DFT results

We ran HSEsol on a two-dimensional crystal of ZrSnS4 and found that its CBM depth below vacuum is 6.2 eV.

When rhombohedral TiBiFe2O6 (R3) (biaxial ε∥ = +3%, (0001) plane) is calculated with r²SCAN (remark: doubtful: the average over energy may be far from the value at the Fermi level itself, and can even change the other way), the N(E) within ~0.2 eV of EF is 0.679 states/eV per atom and the spin polarisation of the electronic states near the Fermi level is -20.66 %.

We ran rev-vdW-DF2 on rhombohedral GeS (R3m) and found that its E − E_rocksalt is -11.33 meV atom⁻¹.

We ran GGA-PBE on C15 YFe2 (biaxial ε∥ = -4.5%, (111) plane) and found that its magnetic moment is 1.0 μB per atom. In experiments on unstrained YFe2 (Fd-3m), the saturation moment per atom is 0.9333 μB.

We ran GGA-PBE on tetragonal Pb2ZrTiO6 (P4mm) and found that its direction-averaged hole mass mh (harmonic mean) is 0.532 m_0.

We ran MACE-MPA-0 (machine-learned potential) on layered perovskite Sr2RuO4 (biaxial ε∥ = -2.25%, (001) plane) and found that its mean atomic volume is 14 A^3/atom. Measurements on unstrained Sr2RuO4 (I4/mmm) find a volume of 13.75 Å³/atom (diffraction).

We ran GGA-PBE on wurtzite MgTe (P63mc) (-1.2% biaxial strain in the (0001) plane) and found that its mean atomic volume is 34 A^3/atom. When unstrained MgTe (P63mc) is measured, the volume is 32.42 Å³/atom (diffraction).

When ZnBi (Pbca) (+4.5% biaxial strain in the (001) plane, other dimensions held) is calculated with GGA-PBEsol (remark: doubtful), the E_strained − E_unstrained is 30.91 meV atom⁻¹.

We ran LDA on La2AlInGeSi (Imm2) (+1.5% uniaxial strain along [100]) and found that its N(E) within ~0.2 eV of EF is 0.225 states/eV per atom.

When CsLuMn2O6 (P-6m2) is calculated with GGA-PBEsol, the N(E) within ~0.2 eV of EF is 0.208 states/eV per atom, the spin polarisation of the electronic states near the Fermi level is 29.16 % and the maximum local spin moment is 2.565 μB.

We ran GGA-PBEsol on orthorhombic TaTi3Si4 (Pmmm) (-3% [100] uniaxial strain) and found that its unit-cell parameter a is 3.448 Å, its lattice constant b is 4.332 Å, its lattice parameter c is 7.681 Å, its calculated density is 6.325 g/cm³, its mean NN distance is 2.572 Å and its minimum first-shell coordination distance d_min of Si is 2.553 Å.

When tetragonal Sr2ZrPbO6 (P4/mmm) is calculated with LDA, the single-crystal elastic constant C33 is 314.5 GPa, the single-crystal elastic constant C44 is 61.92 GPa, the Voigt-Reuss-Hill Poisson ratio ν_VRH is 0.284, the longitudinal sound speed in the polycrystalline material is 6.307 km s⁻¹, the transverse acoustic velocity vT in polycrystalline form is 3.462 km s⁻¹ and the θD from elastic constants is 474.4 K.

We ran GGA-PBEsol on Mn2PtPdNi4 (Pmmm) and found that its E_form is -0.1 eV atom⁻¹.

We ran GGA-PBE on cubic CsLiTa2O6 (Fm-3m) and found that its calculated lowest direct bandgap is 1.975 eV.

We ran r²SCAN on SnTa2CGe2 (I-4m2) and found that its calculated density is 8.210 g/cm³, its mean NN distance is 2.350 Å, its unit-cell parameter a is 3.866 Å, its lattice parameter c is 17.26 Å and its ⟨d⟩ from the Ta site to its 2 NNs is 2.064 Å.

When Ge (Ia-3) is calculated with GGA-PBE, the N(E) within ~0.2 eV of EF is 0.206 states/eV per atom.

We ran PET-OMAD-S (machine-learned potential) on orthorhombic BN (Fmm2) (remark: doubtful: it includes the strain energy of another functional's geometry) and found that its E − E(P63/mmc) is -5.19 meV atom⁻¹.

When TaNbC2 (P4/mmm) (-0.75% uniaxial strain along [110]) is calculated with r²SCAN, the unit-cell parameter a is 3.154 Å, the lattice parameter c is 4.484 Å, the calculated density is 11.09 g/cm³, the mean NN distance is 2.220 Å, the minimum first-shell coordination distance d_min of C is 2.220 Å and the longest C bond length in the first coordination shell is 2.242 Å.

We ran LAK on tetragonal PbCdTe2 (P4/mmm) and found that its average Fermi velocity is 4.740 10⁵ m/s.

When monoclinic Hf5NbN6 (C2/m) (+1% [100] uniaxial strain) is calculated with GGA-PBEsol, the mean atomic volume is 11 A^3/atom.

When a sheet of AgGaSeTe is calculated with GGA-PBE (remark: doubtful), the workfunction is 5.2 eV.

When cubic TiPtSi (F-43m) (-1% [001] uniaxial strain) is calculated with CHGNet 0.3.0 (machine-learned potential), the E_strained − E_unstrained is 0.001 meV atom⁻¹ and the stress along the uniaxial loading direction (positive for tension) is -0.041 GPa.

We ran MACE-MPA-0 (machine-learned potential) on InY2AlN4 (P3m1) (P3m1 order with 10% unlike pairs) and found that its mean atomic volume is 16 A^3/atom.

We ran PBE+D3(BJ) on 2H-WSe2 (P63/mmc) (-3.6% uniaxial strain along [0001], other dimensions held) and found that its low-frequency dielectric constant is 14. Measurements on unstrained WSe2 (P63/mmc) find a static permittivity of 9 (along c).

When trigonal CuBe2As2 (P-3m1) is calculated with MACE-MPA-0 (machine-learned potential) (remark: without LO-TO splitting), the highest phonon wavenumber at q = 0 (without LO–TO splitting) is 411 cm⁻¹.

When VOs3B4 (Cmcm) is calculated with GGA-PBE, the mean atomic volume is 10 A^3/atom.

When hexagonal InS (P63/mmc) is calculated with HSEsol, the calculated band gap is 1.5 eV. Experiment gives InS (Pnnm) a band gap of 1.9 eV (single crystal, 300 K, optical measurements).

We ran r²SCAN on Pr2ZnTiO6 (Fm-3m) (remark: doubtful: it includes the strain energy of another functional's geometry) and found that its E_form is -3.1 eV atom⁻¹.

When hexagonal ZrS2 (P63mc) (in the SnS2 lattice) is calculated with PBE+D3(BJ), the calculated band gap is 0.9 eV. Measurements on unstrained ZrS2 (C6, P-3m1) find a band gap of 1.68 eV (indirect).

We ran PET-OMat-S (machine-learned potential) on tetragonal Ga3NAs2 (I-4m2) and found that its mean atomic volume is 19 A^3/atom.

We ran r²SCAN on tetragonal PbSn4S5 (I4/mmm) (in the PbSn4Se5 lattice) and found that its mean NN distance is 2.747 Å and its ⟨d⟩ from the S site to its 6 NNs is 3.026 Å.

When cubic Cd2AgIn (F-43m) is calculated with vdW-DF-cx, the N(E) within ~0.2 eV of EF is 0.369 states/eV per atom and the average Fermi velocity is 12.79 10⁵ m/s.